Computed values

According to r2SCAN meta-GGA, Sn2SeTe in Pmmn, #59 has an average volume per atom of 30.3 A^3/atom.
According to r2SCAN meta-GGA, SrAuAs in P6_3/mmc, #194 has an average volume per atom of 24.8 A^3/atom.
According to PET-OMat-S+D3(BJ) (machine-learned potential), YScIn2N4 in Pmm2, #25 (under uniaxial strain of -3% in the [001] direction) has an average volume per atom of 12.6 A^3/atom.
At the DFT (PBEsol) level, Ca3NbO4 in P2/c shows an average volume per atom of 12.4 A^3/atom.
At the r2SCAN+SOC level, In5GaAs2Bi4 in C2, #5 shows an average volume per atom of 33.9 A^3/atom.
According to DFT-LDA, MgTlI3 in P2_1/m, #11 has an average volume per atom of 34.2 A^3/atom.
According to GFN1-xTB (tight binding), SnGe7C2 in I-4m2, #119 (+2% (100) biaxial strain) has an average volume per atom of 20.3 A^3/atom.
According to BEEF-vdW, gamma-GaSe has an average volume per atom of 27.3 A^3/atom. Experiment gives GaSe (P63/mmc) a volume of 24.24 Å³/atom (diffraction).
At the SG4 level, InTe in Immm shows an average volume per atom of 28.7 A^3/atom. Measurements on InTe (Fm-3m) find a volume of 29.22 Å³/atom (diffraction).
At the PET-MAD-S 1.6+D3(BJ) (machine-learned potential) level, RbRhO2 in R-3m, #166 shows an average volume per atom of 13.3 A^3/atom.
According to r2SCAN meta-GGA, Cd2MgSTe2 in I-4m2, #119 has an average volume per atom of 31.2 A^3/atom.
At the SevenNet-0 (machine-learned potential) level, MgCd5S4Te2 in Cm, #8 shows an average volume per atom of 28.7 A^3/atom.